* VSe$_5$ [Cmcm], no spin: vdW-DF-cx (remark: doubtful) density of states within about 0.4 eV of the Fermi energy 0.474 states/eV per atom
* Hf$_3$Ru$_4$Ge$_4$ [Immm]: rSCAN density of states within about 0.4 eV of the Fermi energy 0.604 states/eV per atom
* AgBa$_2$Fe$_2$N$_3$ [Cc]: LDA density of states within about 0.4 eV of the Fermi energy 0.437 states/eV per atom, highest spin moment of any atom 2.381 Bohr magnetons
* Au2ZnGa3 [Pn-3m]: PBEsol+D3(BJ) (remark: doubtful) density of states within about 0.4 eV of the Fermi energy 0.348 states/eV per atom
* Ta$_2$Nb$_2$Cr$_6$CoNi [P2/m]: r²SCAN+rVV10 density of states within about 0.4 eV of the Fermi energy 1.199 states/eV per atom
* TaMo3S2Se4Te2 [P3m1]: r²SCAN+D3(BJ) density of states within about 0.4 eV of the Fermi energy 0.274 states/eV per atom
* Nb3TiSi2Sn2 [P3m1]: GGA-PBEsol density of states within about 0.4 eV of the Fermi energy 0.515 states/eV per atom
* HfTaO$_4$ [P4/nmm], at 5 GPa: GAM (remark: doubtful: the average over energy may be far from the value at the Fermi level itself, and can even change the other way) density of states within about 0.4 eV of the Fermi energy 0.688 states/eV per atom
* LaY5As6 [C2/m], +2% biaxial strain in the (010) plane, other dimensions held: GGA-PBEsol density of states within about 0.4 eV of the Fermi energy 0.136 states/eV per atom, elastic strain energy 10.92 meV/atom, average in-plane stress (tensile positive) 3.478 GPa
* Al$_3$B$_3$Sb$_4$As$_2$ [P3m1], -0.8% biaxial strain in the (0001) plane: HSE density of states within about 0.4 eV of the Fermi energy 0.052 states/eV per atom, elastic strain energy 1.440 meV/atom, average in-plane stress (tensile positive) -1.361 GPa
* NbGeC$_2$ [P3m1], +2% biaxial strain in the (0001) plane: r²SCAN density of states within about 0.4 eV of the Fermi energy 0.299 states/eV per atom, elastic strain energy 11.65 meV/atom, average in-plane stress (tensile positive) 7.083 GPa
* Pb$_4$SO$_7$ [R3]: LDA density of states within about 0.4 eV of the Fermi energy 0.462 states/eV per atom
* HfZrV6Ge4 [Amm2], -1.2% biaxial strain in the (001) plane: r²SCAN (remark: doubtful: the average over energy may be far from the value at the Fermi level itself, and can even change the other way) density of states within about 0.4 eV of the Fermi energy 0.467 states/eV per atom
* AgSb$_2$Br$_{12}$ [P$\bar{1}$]: HSE06+D3(BJ) density of states within about 0.4 eV of the Fermi energy 0.200 states/eV per atom
* Fe$_9$CoPt$_2$ [C2/m], +4.5% biaxial strain in the (001) plane, other dimensions held: GGA-PBEsol density of states within about 0.4 eV of the Fermi energy 0.838 states/eV per atom, spin polarization near E$_F$ -58.90 %, highest spin moment of any atom 2.841 Bohr magnetons, elastic strain energy 62.72 meV/atom, average in-plane stress (tensile positive) 16.65 GPa
* LuTi$_3$N$_4$ [P6$_3$/mmc]: r²SCAN density of states within about 0.4 eV of the Fermi energy 0.362 states/eV per atom, polycrystalline shear modulus in the Voigt-Reuss-Hill approximation 180.3 GPa, Young's modulus (Voigt–Reuss–Hill average) 440.1 GPa, elastic stiffness c11 496.1 GPa, elastic stiffness c12 137.7 GPa, elastic stiffness c13 146.9 GPa
* ZrCoGe [Pnma], +0.5% biaxial strain in the (001) plane: HSE density of states within about 0.4 eV of the Fermi energy 0.458 states/eV per atom, elastic strain energy 0.639 meV/atom, average in-plane stress (tensile positive) 1.418 GPa
* Cu2SnSeTe2 [Cmc21]: BEEF-vdW density of states within about 0.4 eV of the Fermi energy 0.308 states/eV per atom
* B2 FeRh [Pm$\bar{3}$m]: GGA-PBEsol density of states within about 0.4 eV of the Fermi energy 1.076 states/eV per atom, spin polarization near E$_F$ -64.43 %, highest spin moment of any atom 3.198 Bohr magnetons; vs observed: ordered moment = 3 μB (CsCl structure, for Fe, neutron scattering)
* Sc$_8$Fe$_3$RuPd$_4$ [I4/mmm], at 6 GPa: GGA-PBEsol density of states within about 0.4 eV of the Fermi energy 0.415 states/eV per atom
* Hf$_4$Ni$_4$BiSb$_3$ [P2$_1$/m]: HSE06+D3(BJ) density of states within about 0.4 eV of the Fermi energy 0.444 states/eV per atom
* Sc$_2$PdPt [P4/mmm]: mTASK density of states within about 0.4 eV of the Fermi energy 0.485 states/eV per atom
* IrMn [P4/mmm], +1% biaxial strain in the (001) plane: LDA (VWN) density of states within about 0.4 eV of the Fermi energy 1.013 states/eV per atom, highest spin moment of any atom 1.879 Bohr magnetons
* Ti$_7$Mo$_6$ [R$\bar{3}$m]: LDA density of states within about 0.4 eV of the Fermi energy 1.109 states/eV per atom